W$_{3}$MoSe$_{8}$ [Pmm2]; GFN1-xTB (tight binding); volume 19.0 A^3/atom
open-framework silicon (Si24) [Cmcm]; optB86b-vdW; volume 21.8 A^3/atom; vs lab value: Si (Fd-3m): volume 20.02 Å³/atom (298 K, diffraction)
Cd$_{2}$SSe [Cm]; PBE; volume 27.9 A^3/atom
RuCo$_{2}$NiSi$_{8}$ [Pmmm], -0.75% biaxial strain in the (001) plane; PBEsol; volume 13.1 A^3/atom